| compound | symmetry | theory | remark | result | experiment |
|---|---|---|---|---|---|
| Si2Te | Cmcm, no. 63 | r2SCAN+rVV10 | without scattering by electrons | κL along a at 300 K (BTE, r2SCAN) 25.61 W/(m K); lattice thermal conductivity along the b axis at 300 K (BTE, r2SCAN) 1.25 W/(m K); lattice thermal conductivity κL in the c direction at 300 K from the phonon BTE with the r2SCAN functional 17.14 W/(m K); average lattice thermal conductivity κL at 300 K without isotope scattering (Boltzmann transport equation, r2SCAN) 15.94 W/(m K); lattice thermal conductivity along the most conductive direction at 300 K (dispersion-corrected r2SCAN) 25.6 W/(m K) | - |
| Ag2InGaSe4 | I-4, no. 82 | HSE06 | - | calculated energy band gap 1.2 eV | AgGa0.5In0.5Se2 (alloy, I-42d): band gap 1.4 eV (optical transmission edge) |
| SrSi6N8 | Imm2, no. 44 | HSE06 | - | calculated minimum direct energy gap 4.89 eV; calculated electronic band gap Eg with SOC included 4.47 eV; density 3.48 g/cm³; energy above the convex hull of competing phases -4 meV atom⁻¹ | band gap 3.6 eV (powder, diffuse reflectance edge) |
| AgZn2InS4 | I-42m, no. 121 | an optimally tuned hybrid with spin-orbit coupling | - | calculated energy band gap 2.6 eV | Ag0.5In0.5ZnS2 (alloy): optical gap 1.95 eV (solid solution of ZnS and AgInS2) |
| FeNi6 | R-3 | r²SCAN | - | bulk modulus B0 214 GPa | - |
| Sc2HfSe4 | Cmmm, no. 65 | the bands' velocities (r2SCAN, with PBEsol's spin-orbit correction) | - | plasma frequency (r2SCAN, with any SOC correction) 3.94 eV | - |
| Hg2BeTe3 | Cmc21, no. 36 | HSE06 | - | phonon mean free path at 50% cumulative lattice thermal conductivity at 300 K (BTE, HSE06) 116.6 nm; directionally averaged lattice thermal conductivity κL of the isotopically pure crystal at 300 K from the HSE06 phonon BTE 1.26 W/(m K); HSE06-BTE ratio of four-phonon to total scattering for heat-conducting modes at T = 300 K 24.6 % | - |
| Hf4CuN2 | Cmcm | r²SCAN | - | magnetization M 0.0 μB per atom | - |